{"formula": "BaNi2AsP", "sg": "I4mm", "xc": "SevenNet-l3i5 (machine-learned potential)", "volume [Å³/atom]": 20}
{"formula": "anti-rutile Ti2N", "case": "neutral interstitial nitrogen, titanium-rich, 24 atoms/cell", "xc": "r2SCAN", "formation energy [eV]": 2.7}
{"formula": "tetragonal TaZrC2(110) surface", "sg": "P4/mmm", "case": "4.6 Å thick film", "xc": "PBEsol", "remark": "doubtful: it includes the strain energy of another functional's geometry", "surface energy [J/m2]": 2.0}
{"formula": "monoclinic WNbTa4CN5", "sg": "Pm", "xc": "PBE", "formation energy [eV/atom]": -1.0}
{"formula": "trigonal ZnSnSSe", "sg": "P3m1", "xc": "PBE", "volume [Å³/atom]": 29}
{"formula": "monoclinic InPd2Sr2", "sg": "C2/c", "case": "lead at the indium position, with 25% lead", "xc": "r2SCAN", "lattice constant a [Å]": 10.49, "lattice constant b [Å]": 6.038, "lattice constant c [Å]": 8.401, "mean distance from the doped site to its 4 nearest neighbours [Å]": 2.849, "change in volume per atom [%]": 0.665}
{"formula": "Hf3ZrO8", "sg": "Pmm2", "case": "neutral O interstitial, 24-atom cell", "xc": "PBEsol", "largest shift of a host atom [Å]": 0.664}
{"formula": "zinc-blende ZnS", "sg": "F-43m", "case": "neutral sulfur vacancy, supercell of 32 atoms", "xc": "PBE", "mean outward shift of the defect site's first shell of neighbours [Å]": -0.244, "largest shift of a host atom [Å]": 0.472}
{"formula": "triclinic ordered AlAs0.5Sb0.5", "sg": "P1", "case": "neutral antimony on the aluminum site (site 2 of 6), relative to the pure elements, supercell of 24 atoms", "xc": "RPBE+D3", "remark": "doubtful: it includes the strain energy of another functional's geometry", "formation energy [eV]": 1.8}
{"formula": "monoclinic ordered AsSbSe0.5Te2.5", "sg": "Cm", "case": "iodine at the tellurium position (site 3 of 5), 1-in-15 replacement", "xc": "PBE", "computed widest gap near the Fermi level [eV]": 0.378, "computed gap between filled and empty levels [eV]": 0.000}
{"formula": "AlCl3", "sg": "C2/m", "case": "sheet, 1 layer", "xc": "r²SCAN+D4", "computed smallest direct gap [eV]": 6.313}
{"formula": "orthorhombic ZrCaTe3", "sg": "Pnma", "xc": "PBE", "formation energy [eV/atom]": -1.1}
{"formula": "orthorhombic AuPd2", "sg": "Cmcm", "xc": "EAM (force field)", "volume [Å³/atom]": 15}
{"formula": "monoclinic ordered Ta0.5Nb0.5P(010) surface", "sg": "Cm", "case": "8.4 Å thick film", "xc": "LDA", "computed band gap [eV]": 0.0}
{"formula": "α-GeTe", "sg": "R3m", "case": "(11-20) surface, 6.3 Å film", "xc": "HSE06@PBE", "computed band gap [eV]": 1.1, "expt.": "bulk GeTe (distorted rock salt, R3m): band gap = 0.6 eV"}
{"formula": "RhCo", "sg": "P-6m2", "xc": "PET-OMat-S (machine-learned potential)", "elastic constant C44 [GPa]": 90.16}
{"formula": "orthorhombic PtIrHf2Si2", "sg": "Pmc2_1", "case": "gold at the platinum position, 1-in-4 replacement", "xc": "PBEsol", "density of states within about 0.4 eV of the Fermi level [states/eV per atom]": 0.424}
{"formula": "tetragonal ZnCd2Se3(100) surface", "sg": "I-4m2", "case": "4.3 Å thick film", "xc": "HSE06@PBE", "computed smallest direct gap [eV]": 2.760, "expt.": "bulk ZnCd2Se3 (alloy, P63mc): band gap = 1.99 eV (295 K, photoluminescence)"}
{"formula": "HfZrN2", "sg": "P-3m1", "xc": "PBEsol", "lattice constant a [Å]": 3.198, "lattice constant c [Å]": 15.67}
{"formula": "orthorhombic SnIn4Au4Sb3", "sg": "Amm2", "xc": "MACE-MPA-0 (machine-learned potential)", "formation energy [eV/atom]": -0.1}
{"formula": "trigonal Mo2W", "sg": "P-3m1", "case": "tantalum at the tungsten position, 1-in-9 replacement", "xc": "PBEsol", "density of states within about 0.4 eV of the Fermi level [states/eV per atom]": 0.553}
{"formula": "1T-PtSe2", "sg": "P-3m1", "case": "neutral interstitial selenium, +2.4% biaxial (0001) strain, 27-atom supercell, Se-rich conditions", "xc": "rev-vdW-DF2", "formation energy [eV]": 2.5}
{"formula": "cubic CdLi6Cl8", "sg": "Fm-3m", "xc": "SevenNet-0+D3(BJ) (machine-learned potential)", "volume [Å³/atom]": 18}
{"formula": "orthorhombic ordered Ga0.75Al0.25Sb0.5As0.5", "sg": "Pmm2", "xc": "LDA", "computed widest gap near the Fermi level [eV]": 0.242, "computed gap between filled and empty levels [eV]": 0.242}